At the hybrid DFT (HSE06) level, the lithium strontium iron nitride LiSr<sub>2</sub>Fe<sub>2</sub>N<sub>3</sub> [C2/c] shows a calculated largest energy gap near the Fermi level of 1.658 eV, a calculated energy separation between the highest filled and lowest empty states of 1.658 eV and a maximum local spin moment of 3.003 μB.

According to DFT (PBEsol), ordered In<sub>0.5</sub>Ga<sub>0.5</sub>P [P3m1] has a calculated largest energy gap near the Fermi level of 0.607 eV and a calculated energy separation between the highest filled and lowest empty states of 0.607 eV. In experiments on In0.5Ga0.5P (phase not stated), the band gap is 1.83 eV (p-type).

At the hybrid DFT (HSE06) level, the Cu<sub>Si</sub> defect in scheelite-type zirconium silicate (1 in 4) shows a calculated largest energy gap near the Fermi level of 4.165 eV, a calculated energy separation between the highest filled and lowest empty states of 1.288 eV, a total spin magnetic moment of the cell of 1 μB and a maximum local spin moment of 0.285 μB. Experimentally, undoped ZrSiO4 (phase not stated) has a band gap of 6.5 eV (approximate).

According to DFT (r2SCAN), the neutral Bi<sub>Sr</sub> defect in strontium bismuth oxide Sr<sub>2</sub>Bi<sub>2</sub>O<sub>5</sub> [P2<sub>1</sub>/c] (36-atom cell) has a calculated largest energy gap near the Fermi level of 2.361 eV and a calculated energy separation between the highest filled and lowest empty states of 0.000 eV.

According to PBE0, K<sub>2</sub>HN<sub>3</sub>C<sub>3</sub>O<sub>3</sub> [Cmcm] has a calculated largest energy gap near the Fermi level of 6.731 eV and a calculated energy separation between the highest filled and lowest empty states of 6.731 eV. When K2HN3C3O3 (Cmcm) is measured, the optical gap is 4.94 eV (UV absorption cut-off edge).

According to DD-r²SCANH, SnGa2O4 [Ama2] has a calculated largest energy gap near the Fermi level of 5.195 eV and a calculated energy separation between the highest filled and lowest empty states of 5.195 eV.

According to DFT (PBEsol), the P<sub>S</sub> defect in potassium hydrosulfide [Cmcm] (1 in 8) has a calculated largest energy gap near the Fermi level of 2.014 eV and a calculated energy separation between the highest filled and lowest empty states of 0.197 eV.

At the hybrid DFT (HSE06) level, the Ce<sub>Ti</sub> defect in titanium dioxide-II [Pbcn] (1 in 8) shows a calculated largest energy gap near the Fermi level of 3.975 eV and a calculated energy separation between the highest filled and lowest empty states of 3.975 eV. In experiments on TiO2 (Pbcn), the band gap is 3.18 eV (powder, nanostructure, valence-loss EELS and UV-VIS diffuse reflectance).

At the CAM-B3LYP level, Na<sub>2</sub>SVO<sub>4</sub>F<sub>3</sub> [P-1] (remark: doubtful) shows a calculated largest energy gap near the Fermi level of 6.986 eV.

At the DFT (r2SCAN) level, a neutral O vacancy (next to 1 Si) in Zn2Si3O8 [C2/m] (39-atom cell) shows a calculated largest energy gap near the Fermi level of 3.473 eV and a calculated energy separation between the highest filled and lowest empty states of 3.473 eV.

According to DFT (r2SCAN), the neutral v<sub>O</sub> defect (next to 5 Li and 1 Ta) in lithium orthotantalate [I-43m] (32-atom cell) has a calculated largest energy gap near the Fermi level of 3.384 eV and a calculated energy separation between the highest filled and lowest empty states of 1.246 eV. Measurements on undoped Li3TaO4 (alloy, Fm-3m) find a band gap of 4.65 eV.

At the hybrid DFT (HSE06) level, the Ga<sub>Cu</sub> defect in chalcopyrite CuBSe<sub>2</sub> (1 in 8) shows a calculated largest energy gap near the Fermi level of 0.562 eV and a calculated energy separation between the highest filled and lowest empty states of 0.000 eV.

At the DFT (r2SCAN) level, the Mo<sub>Ge</sub> defect in stannite Cu<sub>2</sub>HgGeS<sub>4</sub> [I-42m] (1 in 5) shows a calculated largest energy gap near the Fermi level of 0.453 eV and a calculated energy separation between the highest filled and lowest empty states of 0.129 eV. Experimentally, undoped Cu2HgGeS4 (high-temperature orthorhombic, Pmn21) has a band gap of 1.6 eV.

According to DFT (r2SCAN), the neutral Li<sub>i</sub> defect in rubidium mercury thallium chloride RbHgTlCl<sub>6</sub> [P312] (27-atom cell) (remark: doubtful: the moment doesn't fit the electron count, so bands are partly filled on this k-mesh) has a calculated largest energy gap near the Fermi level of 2.096 eV and a calculated energy separation between the highest filled and lowest empty states of 0.000 eV.

According to r²SCAN+rVV10, ordered W<sub>2</sub>SnTe<sub>0.25</sub>S<sub>3.75</sub>Se<sub>2</sub> [P1] has a calculated largest energy gap near the Fermi level of 0.459 eV and a calculated energy separation between the highest filled and lowest empty states of 0.459 eV.

At the hybrid DFT (HSE06) level, the magnesium niobium oxide MgNb<sub>4</sub>O<sub>10</sub> [P1] shows a calculated largest energy gap near the Fermi level of 2.689 eV and a calculated energy separation between the highest filled and lowest empty states of 1.282 eV.

At the DFT (LDA) level, the neutral Ga<sub>As</sub> defect in chalcopyrite Ga<sub>0.5</sub>Al<sub>0.5</sub>As (40-atom cell) shows a calculated largest energy gap near the Fermi level of 0.656 eV and a calculated energy separation between the highest filled and lowest empty states of 0.000 eV.

At the hybrid DFT (HSE06) level, Cl substituting for O in Na2Ba2UO2S4 [P-1] (1 in 6) (remark: doubtful) shows a calculated largest energy gap near the Fermi level of 2.530 eV.

At the hybrid DFT (HSE06) level, SrTiSi<sub>2</sub>O<sub>7</sub> [Cmcm] shows a calculated largest energy gap near the Fermi level of 5.817 eV and a calculated energy separation between the highest filled and lowest empty states of 5.817 eV.

At the DFT (r2SCAN) level, the Be<sub>Ge</sub> defect in β-germanium nitride [P6<sub>3</sub>/m] (1 in 18) shows a calculated largest energy gap near the Fermi level of 1.899 eV and a calculated energy separation between the highest filled and lowest empty states of 0.000 eV.

At the DFT (r2SCAN) level, ordered Mg<sub>0.5</sub>Zn<sub>0.5</sub>S<sub>0.75</sub>Te<sub>0.25</sub> [Cm] shows a calculated largest energy gap near the Fermi level of 1.815 eV and a calculated energy separation between the highest filled and lowest empty states of 1.815 eV.

At the RS-DDH level, the C<sub>Sn</sub> defect (site 1 of 2) in ordered Sn<sub>0.375</sub>Si<sub>0.625</sub> [I-42m] (1 in 15) shows a calculated largest energy gap near the Fermi level of 0.892 eV and a calculated energy separation between the highest filled and lowest empty states of 0.892 eV.

According to hybrid DFT (HSE06), the Au<sub>Zn</sub> defect in ordered Cd<sub>0.5</sub>Zn<sub>0.5</sub>SiAs<sub>2</sub> [I-4] (1 in 8) has a calculated largest energy gap near the Fermi level of 1.000 eV and a maximum local spin moment of 0.144 μB.

According to HSE06@PBE, a neutral Li interstitial in LiF [Fm-3m] (32-atom cell) has a calculated largest energy gap near the Fermi level of 8.808 eV, a calculated energy separation between the highest filled and lowest empty states of 2.089 eV, a total spin magnetic moment of the cell of 1 μB and a maximum local spin moment of 0.067 μB. In the lab, undoped LiF (Fm-3m) shows a band gap of 13.6 eV (direct, at zone centre).